Calculated properties

stannite-type HgCu2SiTe4
functional: HSE06
calculated least direct gap: 0.88 eV

SrSc2O4 in Pnma
functional: HSE06
calculated least direct gap: 5.15 eV

GeSi7 in P-43m
functional: HSE06
calculated least direct gap: 0.95 eV

Ba2P7Br in P2_1/m
functional: r²SCAN+rVV10
calculated least direct gap: 2.05 eV

GeSe2 in Fdd2
functional: HSE06+D3
calculated least direct gap: 2.52 eV
calculated band gap with spin-orbit coupling: 2.40 eV
density: 4.58 g/cm³
energy above competing phases: 20 meV/atom
measured: GeSe2 (P21/c): band gap 2.5 eV (crystalline); GeSe2 (amorphous): optical gap 2.2 eV (optical absorption); GeSe2 (orthorhombic): density 4.345 g/cm³

Ga2Ge2O7 in C2/c
functional: HSE06
calculated least direct gap: 4.88 eV
calculated band gap with spin-orbit coupling: 4.87 eV

AgIn2AsS2 in Cm
functional: HSE06
calculated least direct gap: 0.87 eV

magnesium titanium oxide (MgTi5O11) in Pnma
functional: HSE06
calculated least direct gap: 4.52 eV

Ga2ZnGeN4 in I-42m
functional: HSE06
calculated least direct gap: 3.00 eV
measured: Ga2ZnGeN4 (alloy, P63mc): band gap 3.02 eV

Hf3SnO8 in Immm
functional: HSE06
calculated least direct gap: 4.52 eV
calculated band gap with spin-orbit coupling: 4.52 eV

mercury beryllium telluride (Hg2BeTe3) in Cmc2_1
functional: HSE06
calculated least direct gap: 1.19 eV
calculated band gap with spin-orbit coupling: 0.90 eV
density: 7.28 g/cm³
energy above competing phases: 22 meV/atom

ZrOTe in P4/nmm
functional: HSE06
calculated least direct gap: 1.46 eV

aluminum bismuth arsenide (Al2BiAs) in I-42d
functional: HSE06+D3
calculated least direct gap: 1.49 eV
density: 5.42 g/cm³
energy above competing phases: 64 meV/atom

SrSeHI in P6_3mc
functional: r²SCAN+rVV10
calculated least direct gap: 3.74 eV

magnesium indium gallium oxide (MgInGaO4) in R3m
functional: r²SCAN
calculated least direct gap: 2.87 eV

manganese vanadium oxide (Mn2VO5) in Pnma
functional: r²SCAN+U
calculated least direct gap: 0.53 eV